Computed values

CuAl7 (No. 225) / rev-vdW-DF2 / DOS near EF (about ±0.4 eV): 0.358 states/eV per atom
M'-GdTaO4, Ru-on-Ta substitution (Ru_Ta), on 1 of 4 sublattice sites / r²SCAN (remark: doubtful: it includes the strain energy of another functional's geometry) / energy of substitution: 7.84 eV
Ti5PtZn2 (I4/mmm), (100) surface, 5.7 Å film / HSE06 (remark: doubtful: it includes the strain energy of another functional's geometry) / γ_surf: 1.93 J m-2
In2Ga4P5As (No. 156), Cd-on-Ga substitution (Cd_Ga) (site 2 of 4), on 1 of 16 sublattice sites / HSE06 / theoretical largest eigenvalue gap in the neighborhood of the Fermi level: 1.464 eV / theoretical energy separation between the highest filled and lowest empty states: 0.000 eV
LaYAuZn (P4mm), (110) surface, 7.7 Å film / PET-MAD-S 1.6 (machine-learned potential) / γ_surf: 0.96 J m-2
(010) MgPdF4 surface (No. 65), t_film = 6.7 Å / r²SCAN / DOS near EF (about ±0.2 eV): 1.177 states/eV per atom
KPF6 (No. 148) / HSE06 (remark: doubtful) / cell volume per atom: 14.0 A^3/atom; vs experiment: KPF6 (Pa-3): volume 14.32 Å³/atom (diffraction)
(001) Ba2MoO4 surface (No. 139), t_film = 13.5 Å / PBEsol+DMFT / maximum long-time d-shell magnetic moment in the paramagnetic phase: 1.045 μB / maximum instantaneous local moment of a d shell: 1.917 μB / quasiparticle mass renormalization: 2.212